First-principles data

MACE-MPA-0 (machine-learned potential) run on PZT 50/50 (P4mm, tetragonal) finished: B_0 = 58 GPa [experimental value: PbZr0.5Ti0.5O3 (alloy): bulk modulus 76 GPa (ceramic, sample possibly porous)]
r²SCAN run on AgRbF3 (Pm-3m, cubic), initial space group: Pm-3m finished: B_0 = 69 GPa
GGA-PBEsol run on Ta3Nb (Fm-3m) finished: B_0 = 204 GPa
SevenNet-l3i5 (machine-learned potential) run on HfNbCN (C2) finished: B_0 = 252 GPa
MACE-MPA-0 (machine-learned potential) run on MnFe2NiGe2 (P3m1) finished: B_0 = 129 GPa
SevenNet-0 (machine-learned potential) run on Sn4RuMn (I422, tetragonal) finished: B_0 = 72 GPa
PET-MAD-S 1.6 (machine-learned potential) run on Al2AsSb (P4/mmm, tetragonal) finished: B_0 = 74 GPa
GGA-PBEsol run on cubic cesium manganese fluoride (Pm-3m, cubic) finished: B_0 = 70 GPa
PBE+D3(BJ) run on indium monotelluride (C2/m, monoclinic) finished: B_0 = 31 GPa [experimental value: InTe (I4/mcm): bulk modulus 28.7 GPa (high-pressure diffraction)]
SevenNet-l3i5 (machine-learned potential) run on InScN2 (P4/mmm) finished: B_0 = 177 GPa
PET-OMat-S (machine-learned potential) run on Ge3C (P63mc, hexagonal) finished: B_0 = 81 GPa
PET-OMat-S (machine-learned potential) run on antiperovskite Sc3InB (Pm-3m) finished: B_0 = 76 GPa
PET-OMAD-S (machine-learned potential) run on hafnium oxide (Pa-3, cubic) finished: B_0 = 242 GPa [experimental value: HfO2 (PbCl2 type, Pnma): bulk modulus 340 GPa]
PET-OMAD-S (machine-learned potential) run on Mg5S3Se2 (I-4m2, tetragonal) finished: B_0 = 52 GPa
MACE-MPA-0 (machine-learned potential) run on Tl2Y2S3O (Pm) finished: B_0 = 31 GPa
r²SCAN run on lanthanum hexaboride (Pm-3m, cubic), at the lattice parameters of YB6 finished: B_0 = 213 GPa [experimental value: unstrained LaB6 (Pm-3m): bulk modulus 163.2 GPa (single crystal, 300 K, from measured elastic constants, sound velocity)]